Computed values

indium(I) selenide (In2Se) (P-3m1, #164), (11-20)-plane biaxial strain: -0.5% | r2SCAN+rVV10 | density of states within about 0.2 eV of the Fermi level 0.291 states/eV per atom | mean Fermi velocity 8.544 10⁵ m/s
HfMoSi2C4 (P3m1) | r²SCAN (remark: without LO-TO splitting) | highest zone-center phonon 891 cm⁻¹
SrTiP2O8 (P-3) | PBEsol | hole mass (harmonic mean over directions) 1.898 m_e | shear modulus (Hill average) 32.30 GPa | Young's modulus (Hill average) 78.09 GPa | elastic constant C11 85.22 GPa | elastic constant C12 2.19 GPa
CsRb2Au3Bi2 (R-3m) | HSE06 | computed band gap 1.46 eV
ordered In0.4Al0.6As0.4Sb0.6 (R3m, #160), (0001)-plane biaxial strain: -3% | r2SCANh | computed smallest direct gap 1.156 eV
FrScSe2 (P6_3/mmc, #194) | PET-MAD-S 1.6 (machine-learned potential) | volume 30.4 Å³ per atom
Li2PbGeCl6 (R3, #146) | r²SCAN | computed band gap 4.16 eV
RuB (P-6m2) | r²SCAN | lattice constant a 2.857 Å | lattice constant c 2.845 Å | density 9.241 g/cm³ | mean distance to the nearest neighbour 2.178 Å; vs lab value: a = 2.851, c = 2.855 Å (experimental value quoted from the source's ref. 10)
LaAlPAs (P-4m2) | HSE06 | computed smallest direct gap 0.424 eV
ordered Sc0.25In0.25Al0.5N (C2/m, #12), (100)-plane biaxial strain: +0.8% | HSE06 | computed smallest direct gap 3.331 eV
InBrI2 (Cm, #8) | BEEF-vdW | volume 48.8 Å³ per atom
TiPtSi (F-43m, #216), P = 8 GPa | PBEsol | computed smallest direct gap 1.749 eV
K2NaSb (F-43m, #216) | PBE0-1/3 | computed band gap 2.41 eV
γ''-NbNi3 (I4/mmm, #139), uniaxial strain ε = +0.5% along [110] | PET-OMat-S (machine-learned potential) | lowest optical phonon at the zone centre (negative if imaginary) 172.6 cm⁻¹
AuCd2Ga (R3m, #160) | HSE06 | density of states within about 0.2 eV of the Fermi level 0.304 states/eV per atom | mean Fermi velocity 12.04 10⁵ m/s
Y2ScRh3Ni3In3 (Imm2, #44), (010) biaxial strain, ε∥ = +1%, ε⊥ = 0 | r2SCAN+rVV10 | computed band gap 0.00 eV
Mo2PtNi (Pmm2, #25) | EAM (force field) | volume 14.8 Å³ per atom
ordered Cs0.2Na0.8Cl (Immm, #71) | r²SCAN (remark: without LO-TO splitting) | highest zone-center phonon 230 cm⁻¹
Al4P2AsSb (I-4) | LDA | computed band gap 1.08 eV
La3CuSiSe7 (P6_3, #173) | r²SCAN | formation energy -1.70 eV per atom
rock-salt TaC (Fm-3m), +0.75% shear strain between [001] and [110] | r²SCAN (remark: doubtful) | phonon-limited resistivity at 300 K 19.8 μΩ cm; vs lab value: unstrained TaC (Fm-3m): resistivity 25 μΩ cm (295 K, handbook value)
MgPtPdGe (Pmmm, #47) | MACE-MPA-0 (machine-learned potential) | volume 15.5 Å³ per atom
GaInS2 (R3m) | TASK | electron effective mass 0.33 electron masses
Heusler MnCo2Ge | r²SCAN | volume 11.5 Å³ per atom